TaNbCo$_3$Cu in #160; vdW-DF2; volume per atom: 13.8 Å^3/atom
Al2B3P4As in R3m; DFT-LDA; volume per atom: 15.0 Å^3/atom
BaS$_2$ in #140; DD-PBE0; calculated bandgap energy: 2.63 eV; vs measured: BaS2 (C2/c): band gap = 2.72 eV (nanostructure, diffuse reflectance)
CsF3 in R-3m; WC; calculated bandgap energy: 2.26 eV
TaPt$_2$SSe$_5$ in #156, under 1 GPa; HSE06+D3(BJ); calculated bandgap energy: 0.00 eV
Tl2PdO2 in Cmc21; r²SCAN+D3(BJ)-ATM; volume per atom: 19.2 Å^3/atom
Sc$_3$Te$_2$Se in #164; DFT-LDA; average DOS within approximately ±0.2 eV of the Fermi level: 0.725 states/eV per atom; G$_H$: 40.47 GPa; polycrystalline Young's modulus (Hill): 104.1 GPa; C$_{11}$: 133.3 GPa; C$_{12}$: 41.84 GPa; C$_{13}$: 67.32 GPa
BaSr3S4 in P4/mmm; rSCAN; formation energy per atom: -2.42 eV/atom
SrCu$_2$Al in #194; DFT (PBEsol); C$_{33}$: 84.65 GPa; C$_{44}$: 13.67 GPa; Poisson's ratio (Hill): 0.296; polycrystalline longitudinal sound velocity: 4.414 km/s; polycrystalline transverse sound velocity: 2.377 km/s; elastic Debye temperature θ$_D$: 288.0 K
BeMgZn$_2$Te$_4$ in #111; r2SCAN meta-GGA; mass density: 4.955 g/cm^3; average nearest-neighbour interatomic distance: 2.568 angstrom; a-axis lattice constant: 6.124 angstrom; c: 6.026 angstrom; Zn–neighbour distance averaged over the 4 closest atoms: 2.660 angstrom; Mg–neighbour distance averaged over the 4 closest atoms: 2.748 angstrom
MgTa$_2$O$_6$ in #12; MACE-MPA-0 (machine-learned potential); G$_H$: 50.06 GPa; polycrystalline Young's modulus (Hill): 129.9 GPa; Poisson's ratio (Hill): 0.297; polycrystalline longitudinal sound velocity: 4.994 km/s; polycrystalline transverse sound velocity: 2.681 km/s; elastic Debye temperature θ$_D$: 381.3 K
1T-VTe2 in P-3m1, -3% biaxial strain in the (0001) plane; r²SCAN+rVV10; magnetic moment: 0.45 Bohr magnetons per atom
Mg3CdCu2 in P4/mmm; PET-OMAD-S (machine-learned potential) (remark: without LO-TO splitting); highest Γ-point phonon frequency: 273 cm-1
Ta$_5$Fe in #65; MACE-MPA-0 (machine-learned potential) (remark: without LO-TO splitting); highest Γ-point phonon frequency: 184 cm-1
SiC in #24, under 5 GPa; non-SCC DFTB (tight binding); volume per atom: 11.7 Å^3/atom; vs measured: SiC (51-layer polytype, R3m) at ambient pressure: volume = 10.34 Å³/atom (diffraction)
Cu$_5$In in #189; DFT (PBEsol); basal-plane resistivity due to electron-phonon scattering at 300 K: 4.853 micro-ohm cm; phonon contribution to the c-axis resistivity at 300 K: 3.491 micro-ohm cm; e-ph coupling constant: 0.235; electron mean free path λ (300 K): 20.56 nm
Ba$_2$Cu$_3$P in #25; DFT (PBEsol); lowest optical phonon frequency at Γ (imaginary shown as negative): 68.67 cm-1; e-ph coupling constant: 0.300; electron mean free path λ (300 K): 7.158 nm
Sc3Pd2Pt in P4/mmm; MACE-MPA-0 (machine-learned potential); bulk modulus B$_0$: 110 GPa
HfTiAg in #129; r2SCAN meta-GGA; lowest optical phonon frequency at Γ (imaginary shown as negative): 72.99 cm-1
Pt$_7$Ni$_2$ in #162, under 5 GPa; BEEF-vdW; magnetic moment: 0.41 Bohr magnetons per atom
Hf$_2$RuAl$_3$ in #166; HISS; lowest optical phonon frequency at Γ (imaginary shown as negative): 111.5 cm-1
PdSeO$_3$ in #11, under biaxial strain of -0.8% in the (001) plane; r²SCAN0; calculated minimum direct band gap: 4.205 eV
Cs$_2$GeP$_2$ in #72; r2SCAN meta-GGA; calculated minimum direct band gap: 1.923 eV
TaS2 in R-3m; HSE06+D3(BJ) (remark: without LO-TO splitting); highest Γ-point phonon frequency: 404 cm-1; vs measured: TaS2 (2H, P63/mmc): highest zone-centre phonon = 400 cm⁻¹ (Raman spectroscopy)